First-principles data

Within BLYP, tetragonal InMgPbSn in P4mm, No. 99 is found to have a formation enthalpy of -0.01 eV atom⁻¹.
monoclinic Ag<sub>2</sub>CdGeSeTe<sub>3</sub> in Cm, No. 8 was studied in MACE-MPA-0 (machine-learned potential), where its mean atomic volume equals 31.9 Å3/atom.
Within WC+U, monoclinic MgSe<sub>2</sub>V in C2/m, No. 12 is found to have a magnetization M of 0.00 Bohr magnetons per atom.
Within HSE06+D3, orthorhombic CSe<sub>2</sub> in Cmce, No. 64 (at 3 GPa) is found to have a mean atomic volume of 24.0 Å3/atom.
tetragonal CrFe<sub>2</sub>Ru in P4/mmm, No. 123 (+1.6% uniaxial strain along [110]) was studied in DFT-PBEsol (remark: doubtful), where its lattice constant a equals 3.576 angstrom, its c-axis length equals 3.591 angstrom, its volumetric mass density equals 9.577 g/cm^3, its mean nearest-neighbour distance equals 2.508 angstrom, its minimum first-shell coordination distance d<sub>min</sub> of Fe equals 2.508 angstrom and its longest Fe–neighbour distance in the first coordination sphere equals 2.549 angstrom.
bcc Ar in Im-3m, No. 229 (at 6 GPa) was studied in mTASK, where its computed min. direct gap equals 15.23 eV. As measured, Ar (Fm-3m) at ambient pressure has a band gap of 14.15 eV.
monoclinic AlGa<sub>2</sub>In<sub>3</sub>P<sub>6</sub> in Pm, No. 6 (+6.75% shear strain between [010] and [100]) was studied in DFT-PBEsol, where its directionally averaged hole effective mass (harmonic mean) equals 0.209 m_e, its ΔE vs. the undeformed cell equals 16.75 meV atom⁻¹ and its τ<sub>shear</sub> equals 3.506 GPa.
monoclinic CuO<sub>7</sub>P<sub>2</sub>Zn in C2/m, No. 12 was studied in DFT-r2SCAN (remark: not the ground state), where its maximum spin magnetic moment on a single atom equals 0.734 μB and its energy relative to the ordered C2 structure equals 1.216 meV atom⁻¹.
tetragonal As<sub>2</sub>Ni<sub>2</sub>Yb in I4/mmm, No. 139 (+2% biaxial strain in the (100) plane) was studied in DFT-PBEsol (remark: doubtful: the average over energy may be far from the value at the Fermi level itself, and can even change the other way), where its density of electronic states g(E) within roughly 0.2 eV on either side of the Fermi level equals 0.992 states/eV per atom.
Within DFT-PBEsol, Ge4SSeTe2 in #160 (R3m site ordering, fraction of unlike pairs = 10%) is found to have a formation enthalpy of -0.16 eV atom⁻¹.
Within r2SCAN+rVV10, triclinic C<sub>16</sub>H<sub>11</sub>IO in P1, No. 1 (remark: doubtful: it includes the strain energy of another functional's geometry) is found to have a formation enthalpy of -0.06 eV atom⁻¹.
tetragonal AgBa<sub>2</sub>F<sub>2</sub>LiTe<sub>2</sub> in P-4m2, No. 115 was studied in DFT-r2SCAN, where its formation enthalpy equals -2.42 eV atom⁻¹.
tetragonal Br<sub>4</sub>CsF<sub>2</sub>RbV in I-4m2, No. 119 was studied in DFT-r2SCAN, where its formation enthalpy equals -2.17 eV atom⁻¹.
orthorhombic Al<sub>6</sub>Co<sub>5</sub> in Immm, No. 71 (+0.8% uniaxial strain along [100]) was studied in DFT-r2SCAN, where its longest Al–neighbour distance in the first coordination sphere equals 2.919 angstrom and its average transverse strain equals -0.151 %.
Within DFT-PBEsol, hexagonal OZr<sub>3</sub> in P6<sub>3</sub>22, No. 182 (+1.5% biaxial strain in the (11-20) plane) is found to have a density of electronic states g(E) within roughly 0.2 eV on either side of the Fermi level of 0.734 states/eV per atom, a ΔE vs. the undeformed cell of 4.816 meV atom⁻¹ and an average in-plane stress (σ<sub>xx</sub> + σ<sub>yy</sub>)/2 (tensile > 0) of 2.959 GPa.
triclinic C<sub>12</sub>H<sub>4</sub>N<sub>2</sub>Se<sub>2</sub> in P-1, No. 2 was studied in r2SCAN+D3(BJ), where its lattice constant a equals 3.883 angstrom, its cell length b equals 7.891 angstrom, its c-axis length equals 16.99 angstrom, its volumetric mass density equals 2.174 g/cm^3 and its mean nearest-neighbour distance equals 1.263 angstrom.